{"compound": "FeCuSb", "space_group": "P4/nmm, tetragonal", "method": "rVV10", "total magnetic moment per atom [μ_B/atom]": 0.76, "lab value": "saturation moment per atom 0.5667 μB (polycrystal, 2 K, SQUID magnetometry)"}
{"compound": "Co4Fe3Si2", "space_group": "P-3m1, trigonal", "method": "DFT (r2SCAN)", "total magnetic moment per atom [μ_B/atom]": 1.48}
{"compound": "strontium cobalt tungstate (Sr2CoWO6)", "space_group": "Fm-3m, cubic", "system": "biaxially strained by +1.6% in the (001) plane", "method": "revTPSS", "total magnetic moment per atom [μ_B/atom]": 0.30}
{"compound": "Mn3Ni5", "space_group": "Cmmm", "system": "-1% uniaxial strain along [010]", "method": "SOGGA", "total magnetic moment per atom [μ_B/atom]": 1.63}